According to r2SCAN+D3(BJ)-ATM+SOC, the (001) surface plane of Ca2BiF (calcium bismuth fluoride) (space group P4/nmm, no. 129) (8.8 Å film) has an electron affinity of 2.3 eV.
According to HSE06, the (11-20) surface of Sr2AsCl (space group R-3m) (6.7 Å film) has a surface energy of 0.7 J/m².
According to PBEsol, a chlorine-for-tellurium substitution (Cl_{Te}) in IST (space group C2/m, no. 12) (1 in 10) has a lattice constant a of 7.468 Å, a lattice constant b of 12.96 Å, a lattice constant c of 4.330 Å, a mean distance from the doped site to its 6 nearest neighbours of 3.121 Å and a change in volume per atom of 0.022 %.
According to PBEsol, Hf3FeRh2 intermetallic (space group P4/mmm, no. 123) has a lowest optical phonon at the zone centre (negative if imaginary) of 60.80 cm⁻¹.
According to r2SCAN+D3(BJ), the (001) surface plane of HfSnO4 (hafnium tin oxide) (space group P2/c, no. 13) (10.5 Å film) has an electron affinity of 4.0 eV.
According to HSE06, neutral fluorine at an interstitial site (F_{i}) in GaB2As2Sb (space group Cm, no. 8) (30-atom cell, from the pure elements) (remark: doubtful: it includes the strain energy of another functional's geometry) has a formation energy of -1.9 eV.
At the LDA level, ordered Hg0.5Zn0.5Se0.5Te0.5 (100) (space group Pmn21, no. 31) (6.4 Å film) shows a calculated band gap of 1.3 eV.
At the r2SCAN+rVV10 level, a silicon-for-aluminum substitution (Si_{Al}) (next to 2 Al, 4 B and 8 Fe) in Fe4Al3B2 (iron aluminum boride) (space group P4/mmm, no. 123) (1 in 12) shows a substitution energy of 0.1 eV.
According to PBEsol+D3(BJ), ordered GaTe0.5S0.5 (space group C2/m, no. 12) (remark: doubtful) has a mean electron effective mass of 0.30 electron masses.
At the PBEsol level, a slab model of the (110) surface of Ir4Co5 intermetallic (about 11 Å thick ({100} on the underlying cubic axes), with Rh for the outermost Co) shows a net magnetic moment of 0.4 μB per atom.
At the HSE06 level, Zn4Cd2Mg2AsTe7 (space group P1, no. 1) (close pair) (remark: doubtful) shows a net spin moment of the cell of 0.243 μB and a largest spin moment on one atom of 0.087 μB.
According to PBEsol, Ca2GeS4 (001) (space group Fddd, no. 70) (11.3 Å film) has a surface energy of 0.4 J/m².
At the HSE06 level, O substituting for F (site 6 of 6) in a sheet of CuV2F12 (2.08% O) (remark: doubtful) shows an electron affinity of 7.7 eV.
According to SevenNet-l3i5 (machine-learned potential), a neutral In-on-Ga antisite (site 2 of 2) in In3Ga2Al2As7 (space group P1) (28-atom cell, from the pure elements) has a formation energy of 0.3 eV.
According to r²SCAN, ordered FeGe0.5Si0.5 (110) (space group P4/mmm, no. 123) (3.9 Å film) (remark: doubtful) has a surface energy of 0.9 J/m².
According to PBEsol, the (010) surface of Sc2Zr2O7 (space group C2/m) (8.9 Å film) has an electron affinity of 3.0 eV.
At the r²SCAN level, the (100) surface plane of MgHf2Ni2 intermetallic (space group P4/mbm, no. 127) (10.8 Å film) shows a mean distance to the nearest neighbour of 2.595 Å, a distance between the film's outermost nuclei of 9.327 Å and a shortest distance between two atoms of 2.498 Å.
According to r²SCAN, the (001) surface plane of Ti2NbSi6 (titanium niobium silicide) (space group C222, no. 21) (19.7 Å film) has a surface energy of 2.1 J/m².
At the HSE06 level, Ti2TaMo6 intermetallic (space group C2/m, no. 12) shows a density of states within about 0.4 eV of the Fermi level of 0.673 states/eV per atom.
According to r2SCAN+rVV10, a cadmium-for-titanium substitution (Cd_{Ti}) in Ruddlesden-Popper strontium orthotitanate (1 in 5) has a calculated widest gap near the Fermi level of 2.264 eV and a calculated gap between filled and empty levels of 0.052 eV. Measurements on undoped Sr2TiO4 (I4/mmm) find a band gap of 3.5 eV (powder, UV-Vis against BaSO4).
At the r2SCAN+SOC level, a neutral Al vacancy (site 6 of 8) in IrRh2Al8 (space group P1) (33-atom cell) shows a density of states within about 0.4 eV of the Fermi level of 0.314 states/eV per atom.
At the rMGGAC level, Ni5GeS2 (space group I4/mmm, no. 139) shows a density of states within about 0.2 eV of the Fermi level of 0.633 states/eV per atom.
According to PBEsol, neutral selenium on the tellurium site (Se_{Te}) (site 4 of 5) in Zn6SeTe5 (space group Cm, no. 8) (36-atom cell) has a calculated widest gap near the Fermi level of 0.826 eV and a calculated gap between filled and empty levels of 0.826 eV.
At the mBEEF level, a vanadium-for-tantalum substitution (site 2 of 2) in SrTa4O11 (strontium tantalum oxide) (space group P6322, no. 182) (1 in 8) shows a calculated widest gap near the Fermi level of 2.638 eV and a calculated gap between filled and empty levels of 2.638 eV.